ScAg2In4 intermetallic (space group #123), substitutional gallium on the indium site, 1 of 16 replaced by DFT (PBEsol) => D(E) averaged from about 0.4 eV below to about 0.4 eV above E_F 0.355 states/eV per atom
Pt2Al3 intermetallic (space group #164) by DFT (r2SCAN) => a-axis lattice constant 4.212 Å, unit-cell edge length c 5.186 Å [observed: a = 4.207, c = 5.173 Å (Ni2Al3 type, powder XRD with LaB6 standard)]
lead cadmium sulfide PbCdS2 (space group #1), neutral vacancy on the sulfur sublattice (site 6 of 6), supercell of 24 atoms by DFT (r2SCAN) => average outward relaxation of the first-neighbor shell around the defect -0.169 Å, maximum host-atom displacement 0.870 Å
titanium niobium germanide TiNb2Ge6 (space group #21), (001)-oriented surface, 20.3 Å thin film by MACE-MPA-0 (machine-learned potential) => surface formation energy 1.57 J m⁻²
monoclinic LaNbO4 by DFT (r2SCAN) => a-axis lattice constant 7.395 Å, lattice constant b 11.56 Å, unit-cell edge length c 5.237 Å [observed: a = 5.558, b = 11.529, c = 5.201 Å (monoclinic fergusonite, 300 K, I2/a setting, powder XRD, on the paper's own axes)]
TiIrCoAl intermetallic (space group #216) by DFT (r2SCAN) => a-axis lattice constant 5.991 Å
Br9 Cs5 Nb2 S4 (space group #71), neutral niobium-on-bromine antisite defect (site 1 of 3), 40-atom supercell, elemental reference states by DFT (PBEsol) => formation energy 9.71 eV
VSb2Se4 (space group P-1), Mo substituting for V (site 1 of 2), 1 in 4 by vdW-DF-C09 (remark: doubtful: it includes the strain energy of another functional's geometry) => substitution energy 1.72 eV
indium gallium aluminum arsenide InGa2Al3As6 (space group #146), substitutional selenium on the arsenic site (site 2 of 4), 1 of 24 replaced by rev-vdW-DF2 => calculated largest energy gap near the Fermi level 0.701 eV, calculated energy gap between occupied and unoccupied states 0.000 eV
Pt3Al intermetallic (space group #127), substitutional magnesium on the aluminum site, 1 of 8 replaced by HSE03 => D(E) averaged from about 0.4 eV below to about 0.4 eV above E_F 0.457 states/eV per atom
zirconium cobalt germanide Zr2CoGe (space group #11), (001)-oriented surface, 20.6 Å thin film by r2SCAN+rVV10 => surface formation energy 2.02 J m⁻²
Mg3PdAu (space group Cmcm), (001) surface, 9.4 Å film by DFT (PBEsol) => surface formation energy 1.02 J m⁻²
FePt4Zn intermetallic (space group #123), (110)-oriented surface, 7.7 Å thin film by hybrid DFT (HSE06) (remark: doubtful: it includes the strain energy of another functional's geometry) => surface formation energy 1.92 J m⁻²
α-quartz GeO2 (space group #152), substitutional rhodium on the germanium site, doped with 16.7% rhodium by DFT (r2SCAN) => net spin magnetisation per cell 1 μ_B, largest atomic spin magnetic moment 0.555 μ_B
(11-20) ordered In0.5Ga0.5As surface (space group #166), 7.7 Å thin film by DFT (PBEsol) => calculated energy gap 0.00 eV [observed: In0.5Ga0.5As (alloy): band gap 0.8 eV (polycrystal, 100 K, direct, n = 5e16 to 2.5e18 cm-3, photoconductivity)]
chromium titanium niobium nitride CrTi2NbN4 (space group #10) by DFT (PBEsol) => net magnetic moment μ 0.18 μB per atom